DFT results

crystal  symmetry  case  functional  remark  result  experiment
Zr2Ta4Ge5  Ibam  no spin  DFT (r2SCAN)  -  calculated VBM–CBM gap 0.00 eV  -
monoclinic indium tungsten oxide In$_4$WO$_5$  P2$_1$, monoclinic  -  DFT (r2SCAN)  -  atomic volume 16.1 Å^3/atom  -
monoclinic Lu$_2$B$_4$O$_9$  Pc, monoclinic  -  DFT (r2SCAN)  -  atomic volume 10.2 Å^3/atom  -
rhombohedral ScAlCO  R$\bar{3}$m, rhombohedral  -  DFT (r2SCAN)  -  total magnetic moment per atom 0.00 μB per atom  -
monoclinic GeO$_2$(0 0 1) surface  -  -  DFT (r2SCAN)  -  E$_{surf}$ 1.43 J m-2  -
rhombohedral sodium titanium vanadium nitride NaTi$_2$VN$_4$  R$\bar{3}$m, rhombohedral  -  DFT (PBEsol)  -  atomic volume 9.9 Å^3/atom  -
orthorhombic Be$_9$BO$_9$N  Pmm2, orthorhombic  -  hybrid DFT (HSE06)  -  calculated VBM–CBM gap 7.30 eV  -
orthorhombic Ti$_5$VCrBi intermetallic  Amm2, orthorhombic  -  PBEsol+DMFT at 600 K with a fixed double counting  -  spectral weight on magnetic ions normalised to the total at the poorer edge of the DMFT energy gap, assigned 0 if there is no gap or a broad band sets it 0.00 %  -
tetragonal cobalt indium iridium sulfide CoInIrS$_4$  P4$_1$22, tetragonal  -  r²SCAN+rVV10  -  largest local moment 2.29 Bohr magnetons; saturation magnetic polarisation J$_s$ 0.00 T; min(E$_{non}$-FM) − E$_{FM}$ -25 meV per magnetic atom  -
orthorhombic nickel iron hafnium oxide NiFeHfO$_5$  Pbam, orthorhombic  -  r²SCAN+U  -  largest local moment 3.75 Bohr magnetons; saturation magnetic polarisation J$_s$ 0.00 T; min(E$_{non}$-FM) − E$_{FM}$ -64.8 meV per magnetic atom  -
Nb2V4O9  Cc  -  DFT (r2SCAN)  -  magnetization allowing for noncollinear spins 0.10 T; net moment per magnetic atom from an unconstrained noncollinear calculation 0.36 Bohr magnetons  -
CoRh3O6  C2/m  -  r²SCAN+U  -  density ρ 6.67 g/cm3; formation energy ΔE$_{cp}$ relative to the most competing phases 151 meV per atom; total DOS at the Fermi energy 0.27 per eV per atom  -
monoclinic SiAs$_4$O$_{12}$  P2$_1$/c, monoclinic  -  DFT (r2SCAN)  -  total magnetic moment per atom 0.00 μB per atom  -
AgHg2GaS4  I-4  -  DFT (r2SCAN)  -  calculated VBM–CBM gap 0.47 eV  -
Ni4PtCu  Amm2  -  DFT (r2SCAN)  -  K$_0$ 212 GPa  -
trigonal GeIrF$_8$  P$\bar{3}$1m, trigonal  -  r²SCAN+rVV10  -  atomic volume 11.7 Å^3/atom  -
hexagonal ruthenium boride RuB  P6$_3$/mmc, hexagonal  -  DFT (r2SCAN)  -  K$_0$ 321 GPa  RuB (P-6m2): bulk modulus 261 GPa (powder)
Ni7Zn  Fm-3m  -  DFT (PBEsol)  -  total magnetic moment per atom 0.41 μB per atom  -
orthorhombic gold fluoride AuF$_2$  Immm, orthorhombic  -  DFT (r2SCAN)  -  ΔH$_f$ -0.93 eV per atom  -
tetragonal hafnium aluminum germanide Hf$_2$Al$_5$Ge  P$\bar{4}$m2, tetragonal  -  DFT (r2SCAN)  -  atomic volume 16.8 Å^3/atom  -
tetragonal La$_2$PdAg$_2$Bi$_4$ intermetallic  P4/nmm, tetragonal  -  r²SCAN+rVV10  -  atomic volume 26.4 Å^3/atom  -
rhombohedral TiMo$_6$Mn intermetallic  R$\bar{3}$m, rhombohedral  -  DFT (r2SCAN)  -  shear modulus 94 GPa; Young's modulus of elasticity 246 GPa  -
tetragonal MoFe$_2$Ga$_4$ intermetallic  I4/mmm, tetragonal  (1 0 1) surface  DFT (r2SCAN)  -  E$_{surf}$ 1.41 J m-2  -
orthorhombic Cu$_2$RhO$_2$F  Cmcm, orthorhombic  -  DFT (r2SCAN)  -  atomic volume 12.7 Å^3/atom  -
monoclinic barium bismuth oxide Ba$_4$Bi$_2$O$_9$(1 0 1) surface  P2$_1$/c, monoclinic  -  DFT (r2SCAN)  may be polar  E$_{surf}$ 0.67 J m-2  -
hexagonal titanium chromium arsenide TiCrAs  P$\bar{6}$2m, hexagonal  -  DFT (PBEsol)  -  total magnetic moment per atom 0.00 μB per atom  -
ScGeBO5  C2/c  -  DFT (r2SCAN)  -  density ρ 4.75 g/cm3; formation energy ΔE$_{cp}$ relative to the most competing phases 61 meV per atom; cohesive energy per atom 6.20 eV per atom  -
tetragonal Fe$_5$SiB$_2$  I4/mcm, tetragonal  -  DFT (r2SCAN)  -  K$_0$ 205 GPa  -
VNiSb  F-43m  -  r²SCAN+rVV10  -  total magnetic moment per atom 0.67 μB per atom  -
Sr8ON4  F-43m  -  the RPA on formation and cohesion (on r²SCAN's orbitals)  -  RPA cohesive energy 3.54 eV per atom; E$_f$ (RPA) -0.94 eV per atom  -
trigonal GeSb$_4$Se$_4$  P$\bar{3}$m1, trigonal  -  r²SCAN+rVV10  -  shear modulus 20 GPa; Young's modulus of elasticity 50 GPa  -
triclinic zinc iron sulfide Zn$_6$Fe$_{10}$S$_{21}$  P1, triclinic  -  DFT (r2SCAN)  -  largest local moment 3.43 Bohr magnetons; saturation magnetic polarisation J$_s$ 0.00 T; min(E$_{non}$-FM) − E$_{FM}$ -565 meV per magnetic atom  -